First-principles data

compound  symmetry  theory  total (electronic + ionic) dielectric constant  measured
tetragonal SrHfO3  I4/mcm  DFT (PBEsol)  34.9  SrHfO3 (orthorhombic perovskite, Pnma): static permittivity 26.2 (300 K, parallel-plate capacitance)
GaAlB$_2$N$_4$  #8  DFT (PBEsol)  10.5  -